Crystal & Symmetry & Case & Functional & Remark & Result & measured \\
\hline
SrMgAsH & No. 156 & - & DFT-PBEsol & doubtful: it relaxed to a cell whose proportions differ from the given one's by over 8% & volume 19 Å³/atom & - \\
LuRhAu$_2$ & No. 123 & - & HISS & - & density of states within about 0.2 eV of the Fermi level 0.122 states/eV per atom & - \\
Ni$_2$AuSn & No. 225 & - & BEEF-vdW & - & energy of formation -0.1 eV/atom & - \\
Ti$_3$Ir$_2$Ga$_3$ & No. 189 & - & DFT (r2SCAN) & - & energy of formation -0.7 eV/atom & - \\
SrTiPt$_2$Ga & No. 119 & -1.5% (001) biaxial strain & DFT (r2SCAN) & - & lattice constant a 4.106 Å; lattice constant c 11.76 Å; density 9.972 g/cm³; mean distance to the nearest neighbour 2.710 Å; shortest distance from Ga to its first shell of neighbours 2.585 Å; longest distance from Ga to its first shell of neighbours 2.585 Å & - \\
Pt$_{10}$SiGe & No. 2 & - & DFT (r2SCAN) & - & lattice constant a 4.882 Å; lattice constant b 5.506 Å; lattice constant c 7.375 Å & - \\
Pd2Cu2Sn & I4mm & on the lattice of Au2Cu2Sn & HISS & - & density of states within about 0.2 eV of the Fermi level 0.261 states/eV per atom & - \\
PtAg2 & Cmcm & - & DFT-PBEsol & - & phonon-limited resistivity at 300 K 3 μΩ cm & - \\
NbPt$_2$S$_2$Se$_4$ & No. 156 & - & revTPSS & doubtful: it includes the strain energy of another functional's geometry & energy of formation -0.5 eV/atom & - \\
Sc$_5$YN$_6$ & No. 10 & - & DFT-PBEsol & - & shear modulus (Hill average) 154.9 GPa; Young's modulus (Hill average) 370.3 GPa; Poisson's ratio (Hill average) 0.195; longitudinal speed of sound in a polycrystal 9.318 km/s; transverse speed of sound in a polycrystal 5.733 km/s; elastic Debye temperature 830.1 K & - \\
NiAs-type IrSn & - & - & r2SCAN+SOC & - & density of states within about 0.2 eV of the Fermi level 0.438 states/eV per atom; mean Fermi velocity 6.816 10⁵ m/s & - \\
NbMoCN & R3m & at 10 GPa & DFT-PBEsol & - & density of states within about 0.2 eV of the Fermi level 0.406 states/eV per atom; mean Fermi velocity 5.238 10⁵ m/s & - \\
Cu2ZnI4 & I-42m & -1% uniaxial strain along [100] & GW (G0W0@r2SCAN) & - & computed band gap 2.9 eV & Cu2ZnI4 (I-42m): band gap 3.1 eV (film, optical absorption) \\
Ta$_2$NbRu & No. 225 & - & rSCAN & - & volume 17 Å³/atom & - \\
ZrAgGa$_2$ & No. 123 & at 4.5 GPa & vdW-DF3-opt1 & - & volume 17 Å³/atom & - \\
CaBiBO4 & C2/m & - & M05-2X & - & computed smallest direct gap 8.043 eV & - \\